First-principles data

At the B3LYP level, NaV2O4 [C2/c] shows a total magnetic moment per atom of 0.43 μ_B/atom.
At the r2SCAN0 level, MgAl2O4 spinel [Fd-3m] shows a ΔH_f of -3.33 eV per atom. Measurements on it find a formation enthalpy of -2310.4 kJ/mol, or -3.4208 eV/atom (spinel, 298 K).
At the r2SCAN+D3 level, K2Cd(CN)4 [Fd-3m] shows a volume of 23.8 A^3/atom. In the lab, it shows a volume of 24.06 Å³/atom (diffraction).
According to revPBE+D3, YGa2 [P6/mmm] has a volume of 20.1 A^3/atom. In experiments on YGa2 (P6/mmm), the volume is 21.05 Å³/atom (diffraction).
At the r2SCANh level, NaClO3 [P213] shows a length of lattice vector a of 6.523 Å. In experiments on it, a = 6.576 Å (295 K).
At the vdW-DF3-opt2 level, alpha-Ti shows a volume of 16.9 A^3/atom. In the lab, Ti (P63/mmc) shows a volume of 17.64 Å³/atom (diffraction).
At the LDA level, RhGa3 [P42/mnm] shows a volume of 16.6 A^3/atom. In experiments on RhGa3 (Cmc21), the volume is 15.56 Å³/atom (diffraction).
At the AM05 level, chalcostibite CuSbS2 [Pnma] shows a volume of 20.1 A^3/atom. Measurements on it find a volume of 20.70 Å³/atom (diffraction).
At the HSE06 level, Ba5Ta4O15 [P-3m1] (remark: of the electrons alone, at long wavelengths) shows a refractive index n of 2.04 and a n_max − n_min of 0.103.
According to HSEsol, AgNbO3 [Pbcm] has a computed E_g (direct) of 3.13 eV. Measurements on it find a band gap of 2.8 eV (polycrystal, UV-vis absorption).
At the HSE06 level, FeAl [Pm-3m] shows a spin moment per Fe atom of 2.81 Bohr magnetons. In the lab, FeAl (Pm-3m) shows an ordered moment of 0 μB (for Fe).
According to LAK, Mo2BC [Cmcm] has a volume of 10.6 A^3/atom.
According to r2SCAN, NbCo3 [P63mc] has a spin moment per Nb atom of 0.32 Bohr magnetons and a spin moment per Co atom of 1.83 Bohr magnetons.
At the r2SCAN+D4 level, Bi12TiO20 [I23] shows an elastic constant C33 of 134 GPa, an elastic constant C44 of 25.7 GPa and an elastic constant C66 of 25.7 GPa. Experiment gives Bi12TiO20 (I23) a C44 of 24 GPa (295 K).
According to vdW-DF3-opt2, tellurantimony (Sb2Te3) has a volume of 32.5 A^3/atom. Experiment gives Sb2Te3 (R-3m) a volume of 31.24 Å³/atom (diffraction).
According to optB86b-vdW, zinc-blende InP [F-43m] has a volume of 25.9 A^3/atom. Measurements on InP (F-43m) find a volume of 25.27 Å³/atom (diffraction).
At the r2SCAN level, tetragonal Na3PS4 shows a computed E_g (direct) of 2.68 eV. In experiments on Na3PS4 (P-421c), the band gap is 4.05 eV (powder, UV-vis diffuse reflectance).
According to r2SCANh, farringtonite Mg3(PO4)2 [P21/c] has a volume of 12.1 A^3/atom. When Mg3(PO4)2 (P21/c) is measured, the volume is 12.18 Å³/atom (diffraction).
According to HSE06, ThOTe [P4/nmm] (remark: it relaxed far from the starting structure) has a computed E_g (direct) of 1.37 eV. In the lab, it shows an optical gap of 1.45 eV (at an unstated temperature, by optical absorption, on a single crystal).
According to LDA, ICl [P21/c] has a computed E_g (direct) of 1.53 eV.
According to optB86b-vdW, orthorhombic OsB2 [Pmmn] has a ΔH_f of -0.20 eV per atom.
According to revPBE+D3, rock-salt TiC [Fm-3m] has an elastic constant C33 of 591 GPa, an elastic constant C44 of 177 GPa and an elastic constant C66 of 177 GPa. When it is measured, the C44 is 175 GPa (NaCl structure).
According to revPBE, Sb5O7I [P21/c] (remark: it relaxed far from the starting structure) has a volume of 25.4 A^3/atom. Experiment gives it a volume of 19.20 Å³/atom (diffraction).
According to optB86b-vdW, NbF5 [C2/m] has a computed bandgap of 4.93 eV.